Simulation summary

We ran LDA on CSn7 (Pmm2) and found that its calculated energy gap is 0.00 eV. When Mg3ZnSe3Te (Pm) (on the lattice of Cd3ZnSe3Te) is calculated with HSE, the calculated energy gap is 2.53 eV. We ran GW (G0W0 from r2SCAN) on magnesium metagermanate (C2/m) and found that its calculated energy gap is 5.68 eV. Experimentally, MgGeO3 (Pbca) has an optical gap of 5.68 eV (polycrystal, 295 K, diffuse reflectance). When ordered Ga0.25Al0.75N (P-4m2) (-3.6% biaxial strain in the (001) plane) is calculated with HSE, the calculated energy gap is 4.25 eV. When Ga0.25Al0.75N (alloy, wurtzite, P63mc) is measured, the band gap is 5.25 eV (film, 300 K, deep-UV photoluminescence). We ran HISS on Al3Ga4N7 (R3m) and found that its calculated energy gap is 3.91 eV. When Al2Se3 (R-3c) is calculated with HSE, the calculated energy gap is 2.20 eV. As measured, Al2Se3 (defect wurtzite, P63mc) has a band gap of 3.1 eV (300 K). We ran r²SCAN on AlIn3O8Zn2 (R-3m) and found that its calculated energy gap is 2.31 eV. When ScGa2Al2N5 (R3m) (-1% biaxial strain in the (0001) plane) is calculated with GGA-PBEsol, the calculated energy gap is 2.61 eV. When Li2Nb2SSe3 (P3m1) (-1.5% uniaxial strain along [11-20]) is calculated with HSE, the calculated energy gap is 1.04 eV. We ran GW (G0W0 from r2SCAN) on Al4C2SSe (I-4) (+5.4% shear strain between [100] and [001]) and found that its calculated energy gap is 2.29 eV. We ran evGW0@PBEsol on InO8Rh2ScZn2 (C2/m) and found that its calculated energy gap is 2.01 eV. When rock-salt aluminum nitride (-1.5% biaxial strain in the (111) plane, other dimensions held) is calculated with r2SCANh, the calculated energy gap is 6.37 eV. When unstrained AlN (wurtzite, P63mc) is measured, the band gap is 6.2 eV (300 K, direct). We ran GGA-PBEsol on GaRb2Se6Tl (Cm) (on the lattice of K2TlGaSe6) (remark: doubtful: the gap is so narrow that the bands may be crossed or inverted) and found that its calculated energy gap is 0.10 eV. We ran HSE on AgO2Sr (P4/mmm) and found that its calculated energy gap is 0.00 eV. When BaSn2Ge2 (I4/mmm) is calculated with LDA, the calculated energy gap is 0.00 eV. We ran r²SCAN on Hf3N (R-3c) and found that its calculated energy gap is 0.00 eV.